First-principles data

trigonal ordered LiTaSe1.5S0.5 (P3m1)
functional: PET-OMat-S (machine-learned potential)
lowest zone-center optical phonon frequency (negative if imaginary): 38.40 cm^-1

hexagonal IrGa2Al6 intermetallic (P-62m)
functional: HSE06
lowest zone-center optical phonon frequency (negative if imaginary): 91.26 cm^-1

tetragonal barium copper oxide Ba4CuO5 (I4/m)
functional: MACE-MPA-0 (machine-learned potential)
lowest zone-center optical phonon frequency (negative if imaginary): -199.7 cm^-1

tetragonal strontium cobalt copper germanide SrCoCuGe2 (I-4m2)
functional: MACE-MPA-0 (machine-learned potential)
lowest zone-center optical phonon frequency (negative if imaginary): 70.46 cm^-1

cubic Mg2Pd intermetallic (Fm-3m)
functional: EAM (force field)
lowest zone-center optical phonon frequency (negative if imaginary): 210.4 cm^-1

orthorhombic Cu3Bi intermetallic (Pmmn)
functional: PET-OMat-S (machine-learned potential)
lowest zone-center optical phonon frequency (negative if imaginary): 58.00 cm^-1

tetragonal Ir8Ag intermetallic (I4/mmm)
functional: PBEsol
lowest zone-center optical phonon frequency (negative if imaginary): -75.74 cm^-1

tetragonal CoPd2Ni9 intermetallic (P4/mmm)
functional: EAM (force field)
lowest zone-center optical phonon frequency (negative if imaginary): 93.22 cm^-1

rhombohedral sodium rhodium sulfide NaRhS2 (R3m)
functional: BEEF-vdW
lowest zone-center optical phonon frequency (negative if imaginary): 161.1 cm^-1

nickeline (nickel arsenide) (P63/mmc), +0.75% biaxial strain in the (0001) plane
functional: r²SCAN
lowest zone-center optical phonon frequency (negative if imaginary): 107.0 cm^-1

BaSi2 (P4332)
functional: PET-OMAD-S (machine-learned potential)
lowest zone-center optical phonon frequency (negative if imaginary): 58.36 cm^-1

MgSn4N5 (Immm)
functional: PET-MAD-S 1.6 (machine-learned potential)
lowest zone-center optical phonon frequency (negative if imaginary): 69.08 cm^-1

rhombohedral hafnium copper silver sulfide Hf3Cu2AgS8 (R-3m)
functional: PET-OMat-S (machine-learned potential)
lowest zone-center optical phonon frequency (negative if imaginary): 42.73 cm^-1

rhombohedral ordered Cd0.875Zn0.125S0.875Se0.125 (R3m)
functional: Stillinger-Weber (force field)
lowest zone-center optical phonon frequency (negative if imaginary): 33.57 cm^-1

tetragonal barium lanthanum titanium carbide BaLaTi2C5 (P4/mmm)
functional: PBEsol
lowest zone-center optical phonon frequency (negative if imaginary): 107.7 cm^-1

cubic magnesium beryllium selenide MgBe3Se4 (P-43m)
functional: PBEsol
lowest zone-center optical phonon frequency (negative if imaginary): 105.2 cm^-1
average electronic part of the relative permittivity: 5.793
direction-averaged n(0): 2.407
birefringence (ne − no): 0.000

monoclinic Bi3Cu3SeTe5 (Cm)
functional: PBEsol
lowest zone-center optical phonon frequency (negative if imaginary): 22.35 cm^-1

rhombohedral Hf3Ru4Al intermetallic (R-3m)
functional: PBEsol
lowest zone-center optical phonon frequency (negative if imaginary): 108.5 cm^-1

TiFeAl (I4mm)
functional: SevenNet-l3i5 (machine-learned potential)
remark: doubtful: it relaxed to a cell whose proportions differ from the given one's by over 8%
lowest zone-center optical phonon frequency (negative if imaginary): 216.4 cm^-1

trigonal titanium cobalt ruthenium silicide TiCo2RuSi5 (P3m1)
functional: PET-OMat-S (machine-learned potential)
remark: doubtful: it relaxed to a cell whose proportions differ from the given one's by over 8%
lowest zone-center optical phonon frequency (negative if imaginary): 98.06 cm^-1

rhombohedral Sr3Rh7Cu2 intermetallic (R-3m)
functional: PET-OMat-S (machine-learned potential)
lowest zone-center optical phonon frequency (negative if imaginary): 70.71 cm^-1

tetragonal FePtPdCu intermetallic (I-4m2)
functional: MACE-MPA-0 (machine-learned potential)
lowest zone-center optical phonon frequency (negative if imaginary): 117.0 cm^-1

hexagonal chromium nickel gallium carbide Cr4NiGaC2 (P-6m2)
functional: SevenNet-0 (machine-learned potential)
lowest zone-center optical phonon frequency (negative if imaginary): 63.01 cm^-1

hexagonal S4Sb3 (P63/m)
functional: PET-OMAD-S (machine-learned potential)
lowest zone-center optical phonon frequency (negative if imaginary): 52.87 cm^-1

tetragonal SrNiIrSn2 intermetallic (P4/nmm)
functional: PET-OMat-S (machine-learned potential)
lowest zone-center optical phonon frequency (negative if imaginary): -34.17 cm^-1

cubic cesium hexafluoroiridate(IV) (Cs2IrF6) (Fm-3m)
functional: SevenNet-0 (machine-learned potential)
lowest zone-center optical phonon frequency (negative if imaginary): 56.90 cm^-1

orthorhombic ordered InP0.5As0.25Sb0.25 (Pmm2)
functional: PET-OMat-S (machine-learned potential)
lowest zone-center optical phonon frequency (negative if imaginary): 44.47 cm^-1

α-gallium oxide (R-3c)
functional: PBEsol
lowest zone-center optical phonon frequency (negative if imaginary): 150.7 cm^-1
average electronic part of the relative permittivity: 4.372
direction-averaged n(0): 2.091
birefringence (ne − no): -0.030
experiment: electronic permittivity = 3.69 (α, corundum); Ga2O3 (R-3c): refractive index = 2.01 (film, 269 nm, at 633 nm, spectroscopic ellipsometry)

trigonal ordered PbS0.5Se0.5 (P3m1)
functional: PET-MAD-S 1.6 (machine-learned potential)
lowest zone-center optical phonon frequency (negative if imaginary): 39.30 cm^-1

tetragonal BaAuZn2Pb intermetallic (I4mm)
functional: MACE-MPA-0 (machine-learned potential)
lowest zone-center optical phonon frequency (negative if imaginary): 18.93 cm^-1

alpha-niobium dioxide, +2.4% shear strain between [001] and [110]
functional: PBEsol
lowest zone-center optical phonon frequency (negative if imaginary): 65.05 cm^-1

rhombohedral ordered Sn0.25Ge0.75Te (R-3m)
functional: SevenNet-0 (machine-learned potential)
lowest zone-center optical phonon frequency (negative if imaginary): -68.25 cm^-1